Computed values

SiCO$_{4}$ (P2$_{1}$), +1.2% (001) biaxial strain by GGA-PBEsol → lattice constant a 4.532 Å, lattice constant b 4.320 Å, lattice constant c 6.176 Å, density 2.859 g/cm³, mean distance to the nearest neighbour 1.457 Å, shortest distance from O to its first shell of neighbours 1.372 Å
SnSi$_{4}$ (R3m), -0.75% (0001) biaxial strain by GGA-PBEsol → lattice constant a 3.963 Å, lattice constant c 49.34 Å, density 3.431 g/cm³, mean distance to the nearest neighbour 2.388 Å, shortest distance from Sn to its first shell of neighbours 2.508 Å, longest distance from Sn to its first shell of neighbours 2.589 Å
Mo$_{4}$Se$_{3}$Te$_{5}$ (Pm) by rVV10 → lattice constant a 6.262 Å, lattice constant b 3.466 Å, lattice constant c 13.72 Å, density 7.025 g/cm³, mean distance to the nearest neighbour 2.698 Å, β of the conventional cell 91.94 °
alpha-PbO2-type SnO2 (Pbcn), -0.75% uniaxial strain along [100] by r²SCAN → lattice constant a 4.696 Å, lattice constant b 5.763 Å, lattice constant c 5.251 Å, density 7.045 g/cm³, mean distance to the nearest neighbour 2.034 Å, shortest distance from Sn to its first shell of neighbours 2.034 Å [measured: SnO2 (Pbcn): a = 4.714, b = 5.727, c = 5.214 Å (powder, X-ray diffraction, on the paper's own axes); unstrained SnO2 (rutile, P42/mnm): density = 6.85 g/cm³]
YAl$_{3}$N$_{4}$ (Cmmm) by GGA-PBE → lattice constant a 6.147 Å, lattice constant b 8.580 Å, lattice constant c 3.085 Å, density 4.611 g/cm³, mean distance to the nearest neighbour 2.096 Å
Ta2WC3 (C2/m), +0.5% biaxial strain in the (001) plane by GGA-PBEsol → lattice constant a 13.64 Å, lattice constant b 3.136 Å, lattice constant c 6.204 Å, density 14.96 g/cm³, mean distance to the nearest neighbour 2.199 Å, shortest distance from C to its first shell of neighbours 2.193 Å
Hf$_{2}$N (P4$_{2}$/mnm) by GGA-PBEsol → lattice constant a 5.288 Å, lattice constant c 3.221 Å, density 13.68 g/cm³, mean distance to the nearest neighbour 2.209 Å, shortest distance from Hf to its first shell of neighbours 2.209 Å, longest distance from Hf to its first shell of neighbours 2.221 Å
K2GeAs2 (Ibam) by GGA-PBEsol → lattice constant a 6.943 Å, lattice constant b 13.27 Å, lattice constant c 6.549 Å, density 3.309 g/cm³, mean distance to the nearest neighbour 2.821 Å, shortest distance from K to its first shell of neighbours 3.356 Å [measured: a = 7.028, b = 13.292, c = 6.548 Å (diffraction, on the paper's own axes)]
MgCl$_{2}$ (P4$_{2}$/mnm), +1% (001) biaxial strain by GGA-PBE → lattice constant a 6.074 Å, lattice constant c 3.704 Å, density 2.314 g/cm³, mean distance to the nearest neighbour 2.495 Å, shortest distance from Cl to its first shell of neighbours 2.495 Å, longest distance from Cl to its first shell of neighbours 2.624 Å [measured: unstrained MgCl2 (rhombohedral, R-3m): density = 2.32 g/cm³]
W2MoS3Se3 (Cm), -0.75% biaxial strain in the (001) plane by PBE+D3(BJ) → lattice constant a 16.59 Å, lattice constant b 3.193 Å, lattice constant c 6.522 Å, density 7.976 g/cm³, mean distance to the nearest neighbour 2.442 Å, shortest distance from S to its first shell of neighbours 2.400 Å
L12 Fe3Pt (Pm-3m) by GGA-PBE → lattice constant a 3.732 Å, density 11.58 g/cm³, mean distance to the nearest neighbour 2.639 Å, shortest distance from Pt to its first shell of neighbours 2.639 Å, longest distance from Pt to its first shell of neighbours 2.639 Å [measured: a = 3.73 Å (L1_2 cubic)]
Fe$_{7}$Co$_{3}$Pd$_{3}$Ni (P4mm), +2.4% (001) biaxial strain by GGA-PBE → lattice constant a 2.794 Å, lattice constant c 22.68 Å, density 8.871 g/cm³, mean distance to the nearest neighbour 2.535 Å, shortest distance from Pd to its first shell of neighbours 2.677 Å, longest distance from Pd to its first shell of neighbours 2.794 Å
Sr$_{2}$AsF (P4/mmm) by GGA-PBEsol → lattice constant a 4.998 Å, lattice constant c 4.079 Å, density 4.387 g/cm³, mean distance to the nearest neighbour 2.681 Å, shortest distance from As to its first shell of neighbours 3.226 Å, longest distance from As to its first shell of neighbours 3.226 Å
cubic MnV$_{2}$O$_{4}$ by r²SCAN → lattice constant a 8.471 Å, density 4.825 g/cm³, mean distance to the nearest neighbour 2.013 Å [measured: a = 8.52 Å (cubic spinel, 298 K), density = 4.76 g/cm³ (cubic spinel, pycnometry)]
Ru$_{4}$GeSi$_{3}$ (R3), +0.5% (0001) biaxial strain by GGA-PBEsol → lattice constant a 6.692 Å, lattice constant c 8.232 Å, density 8.756 g/cm³, mean distance to the nearest neighbour 2.401 Å, shortest distance from Si to its first shell of neighbours 2.395 Å, longest distance from Si to its first shell of neighbours 2.963 Å
cubic Ba2CoMoO6 (Fm-3m, No. 225), at 4.5 GPa by GGA-PBE → lattice constant a 8.026 Å, density 6.752 g/cm³, mean distance to the nearest neighbour 2.132 Å, mean distance from the Co site to its 6 nearest neighbours 2.074 Å [measured: Ba2CoMoO6 (Fm-3m) at ambient pressure: a = 8.088 Å (295 K, powder X-ray diffraction)]
BaHfNi$_{4}$Al$_{6}$ (P6/mmm) by GGA-PBEsol → lattice constant a 5.272 Å, lattice constant c 7.932 Å, density 6.198 g/cm³, mean distance to the nearest neighbour 2.565 Å, shortest distance from Ni to its first shell of neighbours 2.450 Å, longest distance from Ni to its first shell of neighbours 2.550 Å
BaCaHf$_{2}$O$_{6}$ (P4/mmm), at 3 GPa by GGA-PBE → lattice constant a 5.850 Å, lattice constant c 4.132 Å, density 7.403 g/cm³, mean distance to the nearest neighbour 2.236 Å, shortest distance from O to its first shell of neighbours 2.066 Å, longest distance from O to its first shell of neighbours 2.069 Å
B2 MgAu, at 4 GPa by GGA-PBEsol → lattice constant a 3.215 Å, density 11.06 g/cm³, mean distance to the nearest neighbour 2.784 Å, shortest distance from Mg to its first shell of neighbours 2.784 Å, longest distance from Mg to its first shell of neighbours 2.784 Å, change in volume -3.800 % [measured: MgAu (CsCl type, Pm-3m) at ambient pressure: a = 3.259 Å]
Tb4NiGa6Ge6 (Im-3m) by GGA-PBE → lattice constant a 8.677 Å
CuBiAsCl (R3m), at 2 GPa by PBE+D3(BJ) → lattice constant a 3.832 Å, lattice constant c 23.85 Å, density 6.289 g/cm³, mean distance to the nearest neighbour 2.426 Å, shortest distance from As to its first shell of neighbours 2.325 Å, longest distance from As to its first shell of neighbours 2.325 Å
TiTaNbN$_{3}$ (Pmm2), -1% uniaxial strain parallel to [001] by GGA-PBEsol → lattice constant a 2.921 Å, lattice constant b 8.420 Å, lattice constant c 4.993 Å, density 9.837 g/cm³, mean distance to the nearest neighbour 2.173 Å, shortest distance from Ta to its first shell of neighbours 2.165 Å
CrFeNi$_{2}$P$_{2}$ (P$\bar{6}$2m), +1.5% (0001) biaxial strain by GGA-PBE → lattice constant a 5.904 Å, lattice constant c 6.829 Å, density 6.939 g/cm³, mean distance to the nearest neighbour 2.279 Å, shortest distance from Cr to its first shell of neighbours 2.377 Å, longest distance from Cr to its first shell of neighbours 2.710 Å
Pd$_{3}$NiGe$_{2}$Si$_{2}$ (Pm), -1% (001) biaxial strain by GGA-PBEsol → lattice constant a 5.497 Å, lattice constant b 3.430 Å, lattice constant c 6.119 Å, density 8.339 g/cm³, mean distance to the nearest neighbour 2.398 Å, shortest distance from Pd to its first shell of neighbours 2.344 Å